Simulation summary

r²SCAN+rVV10 gives TaNbVWTe₈ (Cm) a formation energy from the elements of -0.3 eV atom⁻¹. HSE06 predicts that Al₂Ga₃N₃As₂ (C2) has a formation energy from the elements of -0.6 eV atom⁻¹. MACE-MPA-0 (machine-learned potential) predicts that ZrSnGeSiO8 (P1) has a formation energy from the elements of -2.4 eV atom⁻¹. HSE06 gives Sc2VAsO8 (I-4m2) a formation energy from the elements of -2.7 eV atom⁻¹. HSE06 predicts that Sr₂Pd (Pnma) (remark: doubtful: it includes the strain energy of another functional's geometry) has a formation energy from the elements of -0.5 eV atom⁻¹. MACE-MPA-0+D3(BJ) (machine-learned potential) predicts that Sb₆Se₄Te₅ (C2/m) has a formation energy from the elements of -0.2 eV atom⁻¹. LDA gives Hf3TaS2Te3Se3 (Pm) (remark: doubtful: it includes the strain energy of another functional's geometry) a formation energy from the elements of -1.1 eV atom⁻¹. HSE06 predicts that SrIn₅ (P6/mmm) (remark: doubtful: it includes the strain energy of another functional's geometry) has a formation energy from the elements of -0.3 eV atom⁻¹. PBEsol predicts that Ag₄CuAuN₂Te₈ (P4̄) has a formation energy from the elements of 0.3 eV atom⁻¹. PBEsol gives TaWO4 (Pmn21) a formation energy from the elements of -2.3 eV atom⁻¹. HSE06 gives CsK₂Cl₃ (Immm) a formation energy from the elements of -2.1 eV atom⁻¹. PBEsol gives Hf₄PdPtNi₂Si₄ (Pm) a formation energy from the elements of -0.9 eV atom⁻¹. MACE-MPA-0 (machine-learned potential) predicts that RbZnAuTe₂ (Cmme) has a formation energy from the elements of -0.6 eV atom⁻¹. r2SCAN predicts that FeSnPb₂O₆ (R3) (remark: doubtful: it includes the strain energy of another functional's geometry) has a formation energy from the elements of -1.4 eV atom⁻¹. HSE06 gives RaSnF₆ (R3̄) (remark: doubtful: it includes the strain energy of another functional's geometry) a formation energy from the elements of -3.2 eV atom⁻¹. optB88-vdW predicts that Ba₂Au₄ZnGe₃ (P4̄m2) (remark: doubtful: it includes the strain energy of another functional's geometry) has a formation energy from the elements of -0.6 eV atom⁻¹. PBEsol predicts that Pb₂Mg₂As₂O₈ClF (C2) has a formation energy from the elements of -1.7 eV atom⁻¹. mBEEF gives Zr₄Te₃Se (Pm) a formation energy from the elements of -1.0 eV atom⁻¹. r2SCAN gives Sr₃Pt (P6₃22) a formation energy from the elements of -0.6 eV atom⁻¹. PBEsol gives HfTi₂Al₂ (P4/mbm) a formation energy from the elements of -0.3 eV atom⁻¹. revTPSS predicts that zinc selenide (ZnSe) (P4₂/mnm) (remark: doubtful: it includes the strain energy of another functional's geometry) has a formation energy from the elements of -0.6 eV atom⁻¹. Experiment gives ZnSe (F-43m) a formation enthalpy of -0.85 eV/atom (298 K, thermochemical tables). HSE06 gives Sr₂CaV₂O₇ (Amm2) (remark: doubtful: it includes the strain energy of another functional's geometry) a formation energy from the elements of -2.8 eV atom⁻¹. r²SCAN+D3(BJ)-ATM gives Al₃B₅N₅P₃ (Cm) a formation energy from the elements of -0.7 eV atom⁻¹. SevenNet-0 (machine-learned potential) predicts that Fe₇Co₅Pd₂ (P4/mmm) has a formation energy from the elements of 0.0 eV atom⁻¹.